First-principles data

Compound  Symmetry  System  Method  Remark  Result  measured
NaTaN2  R-3m  neutral Ta vacancy, 28-atom cell  DFT (r2SCAN)  doubtful: the moment doesn't fit the electron count, so bands are partly filled on this k-mesh  net spin magnetisation per cell 4.569 μB; highest spin moment of any atom 0.395 μB  -
LiCuPb  P63/mmc  (11-20) surface, 9.3 Å film  DFT (r2SCAN)  doubtful: it includes the strain energy of another functional's geometry  specific surface energy 0.76 J/m^2  -
In2CS  P3m1  (11-20) surface, 3.8 Å film  DFT-PBE  -  computed E_g 1.23 eV  -
monoclinic ordered In0.5Ga0.25Al0.25N  Cm  -  DFT-PBE  -  ρ 5.903 g/cm3; mean nearest-neighbour (NN) spacing 1.989 angstrom; a 12.35 angstrom; b-axis length 3.358 angstrom; lattice constant c 5.859 angstrom; interaxial angle β in the conventional cell 117.7 degrees  -
trigonal ordered In0.125Ga0.875Se  P3m1  Vac(Se) (q = 0) defect (site 1 of 8), 48-atom supercell  PBE+D3(BJ)  -  mean outward relaxation of the nearest neighbours around the defect -0.344 angstrom; max. displacement of host atoms 0.346 angstrom  -
trigonal GeSi3C3Sn  P3m1  -  DFT-PBE  doubtful: the average over energy may be far from the value at the Fermi level itself, and can even change the other way  density of states within about 0.4 eV of the Fermi energy 0.153 states/eV per atom  -
orthorhombic perovskite CaMnO3  -  (100) surface, 10.6 Å thick film  DFT-PBEsol  not the ground state  mean nearest-neighbour (NN) spacing 1.915 angstrom; vertical distance between the film's topmost and bottommost nuclei 9.870 angstrom; smallest interatomic separation 1.716 angstrom  -
orthorhombic YIn2N3  Immm  (010) surface, 9.6 Å thick film  rev-vdW-DF2  -  E_vac − E_VBM 4.33 eV  -
monoclinic RuCo4Si10  C2/m  -  DFT-PBE  -  a 6.694 angstrom; b-axis length 19.05 angstrom; lattice constant c 3.799 angstrom  -
rhombohedral SbAs  R3m  (11-20) surface, 8.1 Å thick film  DFT-PBE  doubtful: it includes the strain energy of another functional's geometry  specific surface energy 0.31 J/m^2  -
monoclinic Ca2Ti2MnO8  C2/m  -  DFT-PBEsol  doubtful  effective mass of electrons 2.94 m_e  -
monoclinic VSn2S3Se3  Cm  nanosheet, 2 monolayers  PBE+D3(BJ)  -  energy of cleavage 0.40 J/m^2  -
hexagonal ordered GaSe0.5S0.5  P-6m2  Cd(Ga) defect (next to 1 Ga and 3 S), 1/16 substitution  PBE+D3  doubtful: it includes the strain energy of another functional's geometry  substitution energy E_sub 0.94 eV  -
InGa3Sb4  R3m  -  revPBE+D3(BJ)  -  computed HOMO-LUMO energy gap ΔE_HL 0.000 eV  -
Co2B  I4/mcm  (101) surface, 8.1 Å film  SevenNet-0 (machine-learned potential)  -  specific surface energy 2.29 J/m^2  -
wurtzite GaN  -  Vac(N) (q = 0) defect, N-rich limit, 36-atom supercell  DFT-PBEsol  -  energy of formation 3.94 eV  -
SnGeSeTe  Pm  sheet, 1 layer  DFT (LDA)  doubtful  EA 3.67 eV  -
rhombohedral ordered In0.5Ga0.5P  R3m  Cd(In) defect (site 1 of 2), 1/8 substitution  MACE-MPA-0 (machine-learned potential)  -  substitution energy E_sub 0.18 eV  -
SrFCl  P63/mmc  -  PBE+D3  doubtful: it includes the strain energy of another functional's geometry  formation energy from the elements -3.27 eV atom⁻¹  -
SnO2  P3121  (0001) surface, 10.6 Å film  HSE06@PBE  -  computed E_g 3.30 eV  bulk SnO2 (rutile, P42/mnm): band gap = 3.8 eV (powder, UV-vis-NIR diffuse reflectance)
rhombohedral CdInAlO4  R3m  -  PW91  -  harmonic mean of the directional hole effective masses 2.984 m_e  -
trigonal MoReS3Te  P3m1  Se(Te) defect, 1/4 substitution  PET-OMat-S (machine-learned potential)  doubtful: it includes the strain energy of another functional's geometry  substitution energy E_sub -0.71 eV  -
monoclinic Cu2NiSn  P21/m  (010) surface, 8.6 Å thick film  DFT-PBEsol  -  density of states within about 0.2 eV of the Fermi energy 0.471 states/eV per atom  -
WZr3Se8  Pmm2  -  rev-vdW-DF2  -  ρ 6.333 g/cm3; mean nearest-neighbour (NN) spacing 2.646 angstrom; a 3.569 angstrom; b-axis length 12.83 angstrom; lattice constant c 6.238 angstrom; mean separation ⟨d⟩ between zirconium and its 6 closest neighbors 2.697 angstrom  -
L12 MnNi3  -  (111) surface, 4.1 Å thick film  DFT-PBE  -  mean nearest-neighbour (NN) spacing 2.454 angstrom; vertical distance between the film's topmost and bottommost nuclei 2.266 angstrom; smallest interatomic separation 2.430 angstrom  -
BiTeCl  P63mc  neutral Te vacancy, under +1.6% of biaxial strain in the (0001) plane (on the ordered crystal's own axes), 24-atom cell  hybrid DFT (HSE06)  doubtful  computed width of the largest electronic gap close to E_F 1.146 eV  BiTeCl (P63mc): band gap = 0.77 eV (an absorption edge that doping may raise slightly, at 5 K, by infrared transmission, on thin flakes)
HfZrO4  C2/m  -  HSE06@PBE  -  computed E_g 6.00 eV  -
orthorhombic CuS  Cmcm  -  DFT-PBEsol  -  density of states within about 0.4 eV of the Fermi energy 0.334 states/eV per atom  -
orthorhombic Ga4Al2P5As  Pmm2  Vac(P) (q = 0) defect (site 1 of 5), 48-atom supercell  DFT (r2SCAN)  doubtful  net spin magnetisation per cell 0.334 μB; highest spin moment of any atom 0.040 μB  -
InAlAs2  Cm  -  DFT (r2SCAN)  -  volume 25.5 Å³/atom  -
tetragonal LaCuGa3  I4mm  -  DFT (r2SCAN)  -  a 4.279 angstrom; lattice constant c 10.41 angstrom  a = 4.284, c = 10.448 Å (293 K, diffraction)
ScNbO4  I41/a  (001) surface, 8.0 Å film  DFT-PBE  -  EA 4.26 eV  -